According to vdW-DF2, Sr₃Ni₂O₅ [Immm] (-1.2% biaxial strain parallel to (100)) (remark: doubtful) has a near-Fermi-level density of states (DOS, window half-width ≈ 0.2 eV) of 0.437 states/eV per atom and a DOS spin polarization near E_F of -55.37 %.
According to rev-vdW-DF2, Sn3GeO4 [C2/m] (at 3 GPa) has a largest Ge–ligand distance in the first coordination shell of 1.925 angstrom and a ΔV/V_0 of -8.778 %.
At the LDA level, 2H-WSe₂ (-0.5% biaxial strain parallel to (0001)) shows a theoretical energy gap of 0.87 eV. In the lab, unstrained WSe2 (2H, P63/mmc) shows a band gap of 1.2 eV.
At the LAK level, ordered Zr₀.₇₅Ti₀.₂₅N [P4/mmm] shows a near-Fermi-level density of states (DOS, window half-width ≈ 0.2 eV) of 0.371 states/eV per atom.
According to r²SCAN+SOC, Zr₃Ti₄N₇ [C2/m] (uniaxial strain ∥ [001]: +1.6%, transverse dimensions constant) has a near-Fermi-level density of states (DOS, window half-width ≈ 0.4 eV) of 0.403 states/eV per atom.
At the r2SCAN level, Ni₆MoSi₆ [P6/mmm] shows a heat of formation of -0.45 eV per atom.
According to PBE+D3(BJ), NbMo₃Se₈ [Pmm2] (+3% strain applied along the [001] axis) has an average volume per atom of 20.3 Å^3/atom.
According to PBEsol, LiMnSnO₄ [Pmc2₁] (FM ordering) has a magnetic moment per atom of 0.57 μB per atom.
According to PBEsol, ordered Cd₀.₅Hg₀.₅Te [P-4m2] has a length of lattice vector a of 4.607 angstrom, a cell length c of 6.490 angstrom, a density ρ of 6.850 g/cm^3, an average nearest-neighbor distance ⟨d_NN⟩ of 2.815 angstrom, a minimum first-shell distance around Te of 2.813 angstrom and a largest Te–ligand distance in the first coordination shell of 2.822 angstrom.
According to MACE-MPA-0 (machine-learned potential), ordered Si₀.₁₂₅Ge₀.₈₇₅ [Pmm2] has an average volume per atom of 22.9 Å^3/atom.
At the MACE-MPA-0+D3(BJ) (machine-learned potential) level, Sr₃CdNb₂O₉ [P-3m1] (remark: without LO-TO splitting) shows an ω_max(Γ) of 834 cm^-1.
According to PBE, CaHfPd₄P₄ [C2/m] has a heat of formation of -0.72 eV per atom.
According to PBEsol, ordered Ba₀.₅Sr₀.₅ZrO₃ [P4/mmm] has a heat of formation of -3.36 eV per atom.
At the optB86b-vdW level, NiFe [Fmmm] shows a near-Fermi-level density of states (DOS, window half-width ≈ 0.2 eV) of 0.915 states/eV per atom, a DOS spin polarization near E_F of -47.53 % and a maximum local spin moment of 2.555 Bohr magnetons. In the lab, Fe0.5Ni0.5 (alloy, Fm-3m) shows an ordered moment of 2.6 μB (for Fe, neutron diffraction and magnetometry).
According to PET-OMat-S (machine-learned potential), NbCoSi [P-62m] has an average volume per atom of 13.6 Å^3/atom.
At the MACE-MPA-0 (machine-learned potential) level, NaTiNBr [R3m] (+3% biaxial strain parallel to (0001)) shows an average volume per atom of 17.4 Å^3/atom.